{"compound": "Nd8MnGa7O24", "space_group": "P-1", "method": "r2SCAN+U", "remark": "4f levels left out", "computed bandgap [eV]": 1.3}
{"compound": "Pt6Ca8SbBF48", "space_group": "R-3, rhombohedral", "system": "no spin", "method": "r2SCAN0", "formation enthalpy [eV per atom]": -2.8}
{"compound": "Mg8NiAl15O32", "space_group": "R-3m", "method": "DFT-r2SCAN", "formation enthalpy [eV per atom]": -3.1}
{"compound": "Ta5GeSi2(110) slab", "space_group": "I4/mcm, tetragonal", "method": "DFT-r2SCAN", "E_surf [J m-2]": 2.7}
{"compound": "Pt3Ni2(001) slab", "space_group": "I4/mmm, tetragonal", "method": "DFT-r2SCAN", "E_surf [J m-2]": 1.8}
{"compound": "Pt2Sc", "space_group": "I41/amd, tetragonal", "method": "DFT-r2SCAN", "net magnetic moment μ [μ_B/atom]": 0.0}
{"compound": "HfAg2Te3", "space_group": "C2/m, monoclinic", "method": "DFT-r2SCAN", "r2SCAN-calculated ε_inf": 11.66}
{"compound": "TaW", "space_group": "Cmmm", "system": "(110) surface", "method": "r2SCAN+rVV10", "E_surf [J m-2]": 3.7}
{"compound": "TcAl6Lu17O36", "space_group": "P1, triclinic", "method": "PBE0", "computed bandgap [eV]": 3.2}
{"compound": "Hf3GaN4", "space_group": "Pm-3m, cubic", "method": "r2SCAN+rVV10", "density [g/cm^3]": 12.06, "E_hull (compound itself excluded from the hull) [meV/atom]": 246, "cohesion energy [eV per atom]": 6.74, "DOS(EF) [per eV per atom]": 0.24}
{"compound": "Zr3SiO8", "space_group": "I-42m, tetragonal", "method": "TASK", "computed direct–fundamental bandgap difference (TASK) [eV]": 0.16}
{"compound": "Mo2Th2C3", "space_group": "C2/m, monoclinic", "method": "DFT-r2SCAN", "formation enthalpy [eV per atom]": -0.4}
{"compound": "V36C24N", "space_group": "Pmm2, orthorhombic", "system": "no spin", "method": "DFT-r2SCAN", "formation enthalpy [eV per atom]": -0.6}
{"compound": "Ga3Y", "space_group": "P63/mmc, hexagonal", "method": "r2SCAN+rVV10", "volume [A^3/atom]": 19}
{"compound": "Rh3YAs2(11-3) slab", "space_group": "C2/m, monoclinic", "method": "DFT-r2SCAN", "O adsorption energy (r2SCAN) [eV]": -0.39, "C adsorption energy (r2SCAN) [eV]": 2.29, "E_ads(C) − E_ads(O) (r2SCAN) [eV]": 2.673}
{"compound": "BeZn3S4", "space_group": "R3m, rhombohedral", "method": "DFT-HSE06", "formation enthalpy [eV per atom]": -1.0}
{"compound": "rhombohedral Sn2K2O3", "method": "DD-RSH-CAM with spin-orbit coupling", "computed difference between the lowest direct and fundamental band gaps (E_dir − Eg) in DD-RSH-CAM [eV]": 0.00}
{"compound": "UO2(C3H12N2)(SO4)2·H2O", "space_group": "P2/c, monoclinic", "method": "r2SCAN+rVV10", "net magnetic moment μ [μ_B/atom]": 0.0}
{"compound": "AgCdBr3", "space_group": "P21", "method": "DFT-HSE06", "computed bandgap [eV]": 3.0}
{"compound": "scheelite-type CeGeO4", "method": "DFT-HSE06", "computed bandgap [eV]": 3.4}
{"compound": "stannite HgCu2SiTe4", "method": "HSE06 with spin-orbit coupling where it matters, averaged at 300 K, over all directions", "avg. mh* at the HSE06 level [mₑ]": 0.40}
{"compound": "Gd2Te5", "space_group": "Cmcm, orthorhombic", "method": "r2SCAN+rVV10", "volume [A^3/atom]": 30}
{"compound": "Gd10S19", "space_group": "P42/n", "method": "DFT-r2SCAN", "remark": "the magnetic order is undecided", "net magnetic moment μ [μ_B/atom]": 0.0}
{"compound": "K2Cd(SeO4)2·2H2O", "space_group": "P-1, triclinic", "method": "DFT-r2SCAN", "volume [A^3/atom]": 13, "experiment": "volume 13.14 Å³/atom (diffraction)"}
{"compound": "Sr5Au2O8", "space_group": "I4/mmm", "system": "Na on Sr's site", "method": "the study of a defect (r2SCAN, against HSE06's band edges, with one trapped carrier's self-interaction removed)", "ΔHf of the defect at EF = E_VBM + Eg/2 in its most favorable growth limit [eV]": 0.46}
{"compound": "GaLaOS2", "space_group": "Pbcm, orthorhombic", "method": "DFT-r2SCAN", "rigidity modulus [GPa]": 40, "Young's modulus of elasticity [GPa]": 103}
{"compound": "RhW(001) slab", "space_group": "Pmma, orthorhombic", "method": "DFT-r2SCAN", "remark": "on (001), next to Rh and W", "activation barrier Ea for dissociative adsorption of N2(g) calculated with the r2SCAN functional [eV]": 0.57, "N2 dissociation barrier relative to the adsorbed molecule at the r2SCAN level [eV]": 1.01, "energy of the N2 dissociation transition state with the r2SCAN functional [eV]": 0.572, "r2SCAN dissociative adsorption energy of N2 (adjacent fragments) [eV]": 0.12}
{"compound": "Ba3ScBi3", "space_group": "Cmce", "system": "Ag on Sc's site", "method": "r2SCAN+rVV10, against HSE06's band edges", "distance of the deepest charge transition level from the closer band edge [eV]": 0.54, "defect-related photoluminescence (PL) peak energy [eV]": 0.53, "classical carrier capture barrier ΔEb [eV]": 0.43}
{"compound": "W2Y2O9", "space_group": "P21/c, monoclinic", "method": "DFT-r2SCAN", "rigidity modulus [GPa]": 60, "Young's modulus of elasticity [GPa]": 156}
{"compound": "Sn2Ag3Ge3P6(321) slab", "space_group": "I-43m, cubic", "method": "DFT-r2SCAN", "remark": "perhaps lowered by a distortion", "E_surf [J m-2]": 0.9}
{"compound": "OsCd16Hg7Se16S8", "space_group": "P1, triclinic", "method": "DFT-r2SCAN", "density [g/cm^3]": 6.16, "E_hull (compound itself excluded from the hull) [meV/atom]": 98, "cohesion energy [eV per atom]": 2.45, "DOS(EF) [per eV per atom]": 0.05}
{"compound": "Zn9Cu2Mg", "space_group": "I41/amd, tetragonal", "method": "DFT-r2SCAN", "net magnetic moment μ [μ_B/atom]": 0.0}